How well do first-principles methods describe C5H4ClNO (Fdd2)?

Volume. Calculations give 10.89 Å³/atom with r2SCAN+rVV10. Experiment gives 11.32 Å³/atom (100 K, diffraction).